| compound | symmetry | measured | functional | shear modulus G [GPa] | Young's modulus E [GPa] |
|---|---|---|---|---|---|
| SrCa2LaLuFe2Nb2As2N6S | I4mm | - | DFT-r2SCAN | 53 | 134 |
| Mg3MoN4 | Fmm2 | - | DFT-r2SCAN | 95 | 228 |
| Mn₈Cu₃Ga₅ | P4/mmm | - | DFT-r2SCAN | 62 | 154 |
| Na2MnP5O15 | P21/m | - | r2SCAN+U | 25 | 61 |
| CrB-type YCo | - | - | DFT-r2SCAN | 31 | 81 |
| Mg₂MnNi₂Ga | C2 | - | DFT-r2SCAN | 55 | 138 |
| β-CoGa | - | - | DFT-r2SCAN | 93 | 239 |
| Mn₂VWO₆ | P1 | - | r2SCAN+U | 76 | 200 |
| Cr₂P (dichromium phosphide) | Pnnm | - | DFT-r2SCAN | 78 | 182 |
| TaFe₂C | I4/mmm | - | DFT-r2SCAN | 123 | 312 |
| YSc(BO₃)₂ | R3̄ | - | DFT-r2SCAN | 70 | 184 |
| AlV8N9 | P63/mmc | - | DFT-r2SCAN | 278.1 | 658 |
| CrTh₂N₄ | I4/mmm | - | DFT-PBEsol | 130 | 331 |
| Nb₄VN₆ | P6₃22 | - | DFT-r2SCAN | 164 | 409 |
| PBr₅ (phosphorus(V) bromide) | F4̄3m | - | DFT-r2SCAN | 1 | 2 |
| BN | Amm2 | BN (hexagonal, P63/mmc): Young's modulus = 33.9 GPa (ceramic, 297 K, hot-pressed, 97% BN, perpendicular to molding pressure); BN (zincblende, F-43m): shear modulus = 410 GPa (ceramic, resonance ultrasound spectroscopy with micromechanics correction) | DFT-r2SCAN | 65 | 163 |
| K₂NiAs₂ | Cmcm | - | r2SCAN+rVV10 | 15 | 38 |
| MnFe | P4/mmm | - | DFT-r2SCAN | 67 | 170 |
| WMoO₆ | Fm3̄m | - | DFT-PBEsol | 116 | 296 |
| MnFeGeO₄ | Pnma | - | r2SCAN+U+rVV10 | 48 | 127 |
| Ti3OsIr | C2/m | - | DFT-r2SCAN | 107 | 277 |
| Ti₁₂MnAl₃ | P6̄m2 | - | DFT-r2SCAN | 59 | 151 |
| CeVO₄ (cerium(III) vanadate) | C2/m | - | DFT-r2SCAN | 28 | 67 |
| NbO-type rhenium mononitride | - | - | DFT-r2SCAN | 198.7 | 511 |